We ran r2SCAN+D4 on the (10-10) surface of Al5GaN6 (P31m) (14.1 Å thick) and found that its ionization potential (IP) is 6.0 eV.
When GaS (P63/mmc) is measured, the ionisation energy is 6.5 eV. We ran DFT (LDA) on a sheet of hexagonal GaS (3 ML) and found that its ionization potential (IP) is 6.0 eV.
We ran HSE06@PBE on the (110) surface of pyrite-type ZnSe2 (9.0 Å thick) and found that its ionization potential (IP) is 5.8 eV.
When a sheet of 1T-GeI2 (2 ML) is calculated with PBE0@PBE, the ionization potential (IP) is 6.6 eV.
We ran DFT-PBE on the (100) surface of ZrTiO4 (I-4m2) (5.9 Å thick) and found that its ionization potential (IP) is 6.6 eV.
When the (11-20) surface of CdIn4As4S (R3m) (8.7 Å film) is calculated with PBE+D3(BJ), the ionization potential (IP) is 5.1 eV.
When a sheet of 1T-HfSe2 (P-3m1) (1 layer) is calculated with DFT-PBE, the ionization potential (IP) is 5.7 eV.
We ran SCAN on a sheet of BiGaCS (R3m) (2 ML) (remark: doubtful) and found that its ionization potential (IP) is 6.4 eV.
We ran DFT (LDA) on a sheet of SnSi3H (Cl substitution at the outermost H sites) and found that its ionization potential (IP) is 6.0 eV.
We ran DFT (LDA) on a sheet of Sn2PtSSe5 (Cm) (1-layer slab) (remark: doubtful) and found that its ionization potential (IP) is 6.3 eV.
We ran PBE+D3(BJ) on a sheet of In2SeS (R3m) (2 layers) (remark: doubtful) and found that its ionization potential (IP) is 6.0 eV.
When a neutral nitrogen antisite on the boron site (N(B)) in a sheet of BN (32-atom supercell) is calculated with DFT-PBEsol, the ionization potential (IP) is 4.6 eV.
When the (010) surface of SnSiO4 (Cmmm) (6.4 Å thick) is calculated with HSE06@PBE, the ionization potential (IP) is 8.8 eV.
When the (001) surface of NaBiF6 (Fm-3m) (8.6 Å thick) is calculated with DFT-r2SCAN, the ionization potential (IP) is 10.6 eV.
We ran PBE+D3(BJ) on a sheet of β-InSe (P6_3/mmc) (3 ML) and found that its ionization potential (IP) is 5.5 eV.
In the lab, the (110) surface of ZnS (F-43m) shows an ionisation energy of 7.5 eV ((110) face, photoemission). We ran DFT-PBE on the (110) surface of sphalerite (ZnS) (11.4 Å thick) and found that its ionization potential (IP) is 6.0 eV.
Experimentally, MoTe2 (P63/mmc) has an ionisation energy of 4.9 eV ((0001) face, photoemission). We ran DFT (LDA) on a sheet of 2H-MoTe2 (P63/mmc) (1 layer) and found that its ionization potential (IP) is 5.1 eV.
We ran DFT-PBE on the (010) surface of YTlBr4 (Cmmm) (10.5 Å thick) and found that its ionization potential (IP) is 6.5 eV.
We ran DFT-PBEsol on the (11-20) surface of InGaSb2 (P3m1) (6.8 Å thick) and found that its ionization potential (IP) is 4.8 eV.
We ran DFT (LDA) on a (110) film of GaAlN2 (film thickness ~8 Å, {100}-oriented with respect to the parent cubic axes) and found that its ionization potential (IP) is 4.6 eV.
When a sheet of PtS2 (P-3m1) (3 layers) is calculated with DFT-r2SCAN, the ionization potential (IP) is 5.6 eV.
We ran DFT-r2SCAN on the (010) surface of HfZrO4 (Pmmn) (5.4 Å thick) and found that its ionization potential (IP) is 4.9 eV.
When a sheet of In2TeSe (R3m) (1-layer slab) is calculated with PBE+D3(BJ) (remark: doubtful), the ionization potential (IP) is 5.3 eV.
We ran r2SCAN+rVV10 on a sheet of ZrMo2O8 (P-3m1) (1-layer slab) and found that its ionization potential (IP) is 9.2 eV.
When the (11-20) surface of MgZnSe2 (R3m) (8.3 Å thick) is calculated with PBE+D3, the ionization potential (IP) is 6.0 eV.
We ran DFT-PBE on a (11-20) film of AlN (slab thickness of about 8 Å) and found that its ionization potential (IP) is 5.6 eV.
In the lab, SnS2 (P-3m1) shows an ionisation energy of 6.44 eV (single crystal, 300 K, slight surface contamination, possible band bending, XPS). We ran revTPSS on a sheet of berndtite (SnS2) (P-3m1) (3 ML) and found that its ionization potential (IP) is 6.7 eV.
When the (11-20) surface of HgCdSe2 (P3m1) (6.6 Å thick) is calculated with PBE+D4, the ionization potential (IP) is 5.7 eV.
We ran PBE+D3(BJ) on a sheet of WSSe (R3m) (3 layers) (remark: doubtful) and found that its ionization potential (IP) is 5.6 eV.
We ran DFT-PBEsol on the (10-10) surface of PbSn2SSe2 (P-3m1) (14.5 Å thick) and found that its ionization potential (IP) is 4.5 eV.
In the lab, the (110) surface of GaAs (F-43m) shows an ionisation energy of 5.56 eV (single crystal, (110) face, cleaved surface, photoelectric yield). We ran HSE06@PBE on the (110) surface of ZB GaAs (4.1 Å thick) and found that its ionization potential (IP) is 5.6 eV.
We ran DFT-PBE on the (100) surface of byströmite (MgSb2O6) (4.7 Å thick) and found that its ionization potential (IP) is 8.0 eV.